HSE06@PBE gives ZrBaO<sub>2</sub>Se [P4/mmm, #123] (pressure: 5 GPa) a calculated band gap of 2.85 eV.
rVV10 gives ordered W<sub>0.25</sub>Mo<sub>0.75</sub>O<sub>3</sub> [Pm, #6] a calculated band gap of 1.44 eV.
In experiments on PtTe2 (layered 1T, P-3m1), the band gap is 0.5 eV (monolayer, scanning tunneling spectroscopy). LDA+SOC gives PtTe<sub>2</sub> [P-3m1, #164] (ε_[0001] = +2%, uniaxial) a calculated band gap of 0.00 eV.
As measured, unstrained Pt (Fm-3m) has a band gap of 0 eV (a metal, no gap). DFT (PBEsol) gives Pt [Fm-3m] (+0.8% biaxial strain in the (001) plane) a calculated band gap of 0.00 eV.